With PBEsol, we obtain for 3R-CuAlO<sub>2</sub> (+0.8% biaxial strain in the (0001) plane) a cell length a of 2.874 Å, a cell length c of 16.88 Å, a calculated density of 5.056 g/cm³, an average nearest-neighbor distance of 1.870 Å, a shortest bond length from Al to its first coordination sphere of 1.916 Å and a d<sub>max</sub> from Al to its first coordination shell of 1.916 Å. When unstrained CuAlO2 (R-3m) is measured, a = 2.856, c = 16.94 Å (295 K, powder X-ray diffraction). When unstrained CuAlO2 (delafossite, R-3m) is measured, the density is 5.06 g/cm³.
With PBE, we obtain for CdSb (space group Pbca, No. 61) (-1% biaxial strain in the (010) plane) a volume per atom of 29.9 Å³ per atom. Experiment gives unstrained CdSb (Pbca) a volume of 28.46 Å³/atom (diffraction).